Computed values

1. fluorite-type SiO2: LDA (remark: doubtful: it includes the strain energy of another functional's geometry) formation energy per atom -2.11 eV per atom; vs measured: SiO2 (phase not stated): formation enthalpy -910.9 kJ/mol, or -3.147 eV/atom (298 K)
2. Co10B4CTe (space group I422, #97): PBE formation energy per atom -0.05 eV per atom
3. CuScF2Cl2 (space group P4mm): PBE+D3(BJ) formation energy per atom -2.18 eV per atom
4. HfNiSi4 (space group R-3m): MACE-MPA-0 (machine-learned potential) formation energy per atom -0.34 eV per atom
5. ZnNaHCl2 (space group Pmmm, #47): PET-OMat-S (machine-learned potential) formation energy per atom -1.04 eV per atom
6. rock-salt NaBr (space group Fm-3m): LDA formation energy per atom -1.89 eV per atom; vs measured: formation enthalpy -361 kJ/mol (compiled standard enthalpy)
7. W2MoTa (space group P2/m, #10): AM05 (remark: doubtful: it includes the strain energy of another functional's geometry) formation energy per atom -0.09 eV per atom
8. PtTiS4 (space group P2/m, #10): PBE+D3(BJ) formation energy per atom -0.85 eV per atom
9. ordered W0.25Mo0.75Te2 (space group P-6m2, #187): SCAN (remark: doubtful: it includes the strain energy of another functional's geometry) formation energy per atom -0.21 eV per atom
10. Sn2CaSrO6 (space group Fm-3m, #225): MACE-MPA-0 (machine-learned potential) formation energy per atom -2.28 eV per atom
11. MoReSe4 (space group P-6m2, #187): PBE+D3(BJ) formation energy per atom -0.38 eV per atom
12. TiSiO4 (space group Cc, #9): RPBE (remark: doubtful: it includes the strain energy of another functional's geometry) formation energy per atom -2.78 eV per atom
13. ordered PtS0.5Se1.5 (space group P3m1, #156): PBE+D3(BJ) formation energy per atom -0.39 eV per atom
14. Mo2WTaS8 (space group Imm2, #44): PBE+D3(BJ) formation energy per atom -1.04 eV per atom
15. ordered CdS0.5Se0.5 (space group R-3m, #166): LAK (remark: doubtful: it includes the strain energy of another functional's geometry) formation energy per atom -0.72 eV per atom
16. cubic perovskite CsGeI3: MACE-MPA-0 (machine-learned potential) formation energy per atom -0.99 eV per atom
17. Tl2Ga2SSe3, sheet: PBE formation energy per atom -0.35 eV per atom
18. SnNiAg2 (space group Fm-3m, #225): PBEsol (remark: doubtful: it includes the strain energy of another functional's geometry) formation energy per atom 0.16 eV per atom
19. ordered Sn0.5Si0.5C (space group P3m1, #156): r2SCAN formation energy per atom 0.94 eV per atom
20. InBNP (space group P3m1, #156): PBE formation energy per atom -0.11 eV per atom
21. ordered Sc0.5Al0.5N (space group R-3m, #166), R-3m-ordered, unlike-pair fraction 12%: PET-OMat-S (machine-learned potential) formation energy per atom -1.54 eV per atom
22. SnInAg6 (space group P4/mmm, #123): PET-OMat-S (machine-learned potential) formation energy per atom -0.03 eV per atom
23. HgPb2SeTe2 (space group P-3m1, #164): PBE formation energy per atom -0.30 eV per atom
24. SnMg2SiO6 (space group R3, #146): PBEsol formation energy per atom -2.50 eV per atom
25. NiKBO3 (space group P212121, #19): PBE+U formation energy per atom -2.14 eV per atom
26. Ga2BiLaO6 (space group P4/mmm, #123): PBE formation energy per atom -1.97 eV per atom
27. Ba3TaTi2O9 (space group P4/mmm): LDA (remark: doubtful: it includes the strain energy of another functional's geometry) formation energy per atom -3.59 eV per atom
28. Al2Ca (space group I4/mmm, #139): PET-OMAD-S (machine-learned potential) formation energy per atom -0.12 eV per atom; vs measured: Al2Ca (Fd-3m): formation enthalpy -100 kJ/mol
29. Zn2SnSb2Te6 (space group R3m, #160): rev-vdW-DF2 formation energy per atom -0.17 eV per atom
30. Ga2Ni3Dy (space group P-62m, #189): PBE formation energy per atom -0.56 eV per atom
31. Sn4Ni3Co (space group R3, #146): PET-OMat-S (machine-learned potential) formation energy per atom -0.02 eV per atom
32. ordered CdS0.875Se0.125 (space group P3m1, #156): RPBE (remark: doubtful: it includes the strain energy of another functional's geometry) formation energy per atom -0.53 eV per atom